- (11-20)-oriented ordered Ta₀.₅Nb₀.₅N surface (P-6m2), slab thickness = 8.9 Å: DFT (PBE) workfunction 4.00 eV
- (111)-oriented WTl₂Cl₆ surface (Fm-3m), slab thickness = 11.6 Å: DFT (PBE) avg. NN distance rNN 2.586 Å, slab thickness d between the centres of the outermost atoms 8.607 Å, minimum nearest-neighbour distance 2.369 Å
- H₂CdO₂, neutral O vacancy (V_O) in a sheet, supercell of 35 atoms: DFT (PBEsol) (remark: doubtful) ionisation energy 4.13 eV
- (10-10)-oriented ordered Sc₀.₅Al₀.₅N surface (R-3m), slab thickness = 5.3 Å: HSE06 hybrid DFT electron affinity (EA) 3.40 eV
- (110)-oriented ScYN₂ surface (P4/mmm), slab thickness = 7.0 Å: PET-MAD-S 1.6 (machine-learned potential) surface energy γ 1.15 J m⁻²
- BaPCl (Cc): PBE+SOC (remark: doubtful) CBM effective mass 0.50 mₑ
- Sb2S3 (P-3m1), sheet, 1 layer: revPBE CBM effective mass 0.16 mₑ
- LaPt3Ga2 (P6/mmm): DFT-LDA density of states within about 0.4 eV of the Fermi energy 0.410 states/eV per atom
- (010)-oriented costibite cobalt sulfoantimonide surface (Pmn2₁), slab thickness = 9.7 Å: r2SCAN meta-GGA workfunction 4.40 eV
- ordered InSe₀.₅S₀.₅ (Cm): PBE+D3(BJ) volume 27.5 Å³ per atom
- Pb₂La₃Ca₃ (R-3m), neutral La vacancy (V_La), relative to the pure elements, supercell of 32 atoms: DFT (PBEsol) E_form 1.26 eV
- RhAgO₂ (P6₃/mmc): MACE-MPA-0+D3(BJ) (machine-learned potential) volume 12.9 Å³ per atom
- MnP-type platinum monosilicide: r2SCAN+SOC (remark: doubtful: it includes the strain energy of another functional's geometry) ΔHf -0.66 eV/atom [experiment: formation enthalpy = -120 kJ/mol (298.15 K)]
- Al7P4As3 (R3m), Sn substituting for P (site 1 of 4), 25% Sn: r2SCAN+D3(BJ) calculated HOMO-LUMO gap 0.000 eV
- NbTi₇C₄ (R3m), Cl substitutional on C (Cl_C) (next to 1 Nb and 5 Ti), Cl doping level: 12.5%: DFT (PBE) density of states within about 0.4 eV of the Fermi energy 0.753 states/eV per atom
- lead monoselenide, nanosheet: HSE06@PBE calculated band gap 1.82 eV
- ZrHfBr₆Cl₂ (P1): PW91 (remark: doubtful: it includes the strain energy of another functional's geometry) mixing energy relative to HfZrCl₈ and HfZrBr₈ in the P2 structure -0.381 meV atom⁻¹
- LiCsTeO₄ (I-4), vanadium substitutional on Te, 1 in every 4 substituted: DFT (PBE) unit cell dimension a 6.020 Å, lattice constant c 8.182 Å, mean distance between the dopant and its 4 nearest neighbours 1.725 Å, atomic volume change ΔΩ/Ω0 -0.796 %
- (11-20)-oriented AuNiMn₂Sb₂ surface (R3m), slab thickness = 8.6 Å: DFT (PBEsol) (remark: doubtful: differences from other cells or methods may come from unequal k-meshes, smearings or other settings) largest on-site spin moment 3.912 Bohr magnetons
- Al₃Ga₂As₃Sb₂ (Cm): DFT-LDA calculated HOMO-LUMO gap 0.000 eV
- (100)-oriented PtZrSi₂ surface (Pmn2₁), slab thickness = 4.1 Å: rev-vdW-DF2 calculated band gap 0.00 eV
- Ti3TaSi8 (C222), Mn substituting for Ti (site 2 of 2), 1 in 6: DFT (PBE) unit cell dimension a 8.248 Å, cell parameter along the b axis 8.557 Å, lattice constant c 4.756 Å, mean distance between the dopant and its 10 nearest neighbours 2.622 Å, atomic volume change ΔΩ/Ω0 -2.062 %
- ordered Ta₀.₇₅Nb₀.₂₅C (Pmmm), neutral C vacancy (V_C) (site 1 of 3), relative to the pure elements, supercell of 32 atoms: PET-MAD-S 1.6 (machine-learned potential) E_form 0.59 eV
- GaCrS₂Br₂ (Pmm2): DFT (PBE) (remark: doubtful: it includes the strain energy of another functional's geometry) ΔHf -0.81 eV/atom
- MgZnF4 (Cmmm), (100) surface, 10.1 Å film: HSE06@PBE calculated min. direct gap 6.583 eV
- Pa₃Sb₄ (I-43d): SevenNet-l3i5 (machine-learned potential) ΔHf -0.54 eV/atom
- ordered ZnS₀.₆Se₀.₄ (I-4m2), Bi substitutional on Zn (Bi_Zn) (next to 4 S), 1 in every 25 substituted: r2SCAN+D3(BJ)-ATM net spin magnetic moment per cell 1 Bohr magnetons, largest on-site spin moment 0.217 Bohr magnetons
- (11-20)-oriented layered hexagonal aluminium nitride surface, slab thickness = 5.0 Å: r2SCAN+D3(BJ) ionisation energy 5.24 eV [experiment: AlN (P63mc): ionisation energy = 9.5 eV (air-exposed epitaxial film, unchanged after sputter and anneal, synchrotron ARUPS)]
- W2MoS5Se (Cm): DFT (PBE) calculated min. direct gap 1.117 eV
- VTa₂C₃ (I4/mmm): MACE-MPA-0 (machine-learned potential) GH 202.3 GPa, modulus of elasticity (Hill average) 505.0 GPa, elastic constant C11 620.9 GPa, elastic constant C12 260.2 GPa, elastic constant C13 150.5 GPa, elastic constant C33 645.1 GPa
- (110)-oriented Li₃PS₂Se₂ surface (Fmm2), slab thickness = 14.4 Å: DFT (PBE) ionisation energy 5.96 eV
- Au2Pb (Fd-3m), Bi substituting for Pb, 1 in 8: r2SCAN meta-GGA unit cell dimension a 8.045 Å, mean distance between the dopant and its 16 nearest neighbours 3.367 Å, atomic volume change ΔΩ/Ω0 0.000 %